Calculated properties

compound, symmetry, case, functional, remark, result, measured
SrHg2Si2, I4/mmm, -, r2SCAN meta-GGA, -, density of states within about 0.2 eV of the Fermi level 0.326 states/eV per atom, -
InGaAl2P4, P-42m, +0.8% uniaxial strain along [001], DFT-LDA, -, computed smallest direct gap 1.433 eV, -
B3 MgSe, -, "+2.25% biaxial strain in the (111) plane, other dimensions held", DFT (PBEsol), without LO-TO splitting, top optical phonon 254 cm⁻¹, -
AgZnInS3, Cm, -, evGW0@r²SCAN, -, computed band gap 1.62 eV, -
ordered Sn0.25Si0.75, P-4m2, at 1 GPa, DFT (PBEsol), -, lowest optical phonon at the zone centre (negative if imaginary) 84.85 cm⁻¹, -
AlBAsSb, Pmm2, +1.5% uniaxial strain along [001], HSE06 hybrid DFT, -, computed band gap 0.00 eV, -
Pt3TeSSe4, P3m1, +2% biaxial strain in the (0001) plane, r²SCAN+D3(BJ), -, "density of states within about 0.2 eV of the Fermi level 0.294 states/eV per atom; energy relative to the unstrained cell 8.529 meV/atom; mean in-plane stress, positive in tension 3.177 GPa", -
NbFePtPd, I-4m2, -, r2SCAN meta-GGA, without LO-TO splitting, top optical phonon 186 cm⁻¹, -
chalcopyrite ZnGeAs2, -, +3.6% biaxial strain in the (110) plane, PET-OMat-S (machine-learned potential), -, volume 24.9 Å³ per atom, unstrained ZnGeAs2 (I-42d): volume 22.40 Å³/atom (diffraction)
IrNiSi4, P4/mmm, -, HSE06 hybrid DFT, -, computed band gap 0.00 eV, -
Sb2S3, P21/c, +1.6% biaxial strain in the (010) plane, r²SCAN+D3(BJ), -, longest distance from Sb to its first shell of neighbours 2.524 Å; strain normal to the (010) plane -0.841 %, -
herzenbergite (SnS), -, +1% biaxial strain in the (100) plane, DFT (PBEsol), doubtful: it relaxed to a cell whose proportions differ from the given one's by over 8%, "energy relative to the unstrained cell 1.075 meV/atom; mean in-plane stress, positive in tension 0.872 GPa", -
Sn4CO, P2/m, -, HSE06 hybrid DFT, -, energy of formation 0.30 eV per atom, -
Ca2PtB, R3m, -, rSCAN, -, energy of formation -0.45 eV per atom, -
SnPbGe2Si2, P-1, -, r2SCAN meta-GGA, -, highest zone-centre vibration of the computed cell 417.2 cm⁻¹; energy of mixing from SnGeSi and PbGeSi in the C2/m structure 5.987 meV/atom, -
Pb4SSe2Te, R3m, -, GFN1-xTB (tight binding), -, lowest optical phonon at the zone centre (negative if imaginary) 35.30 cm⁻¹, -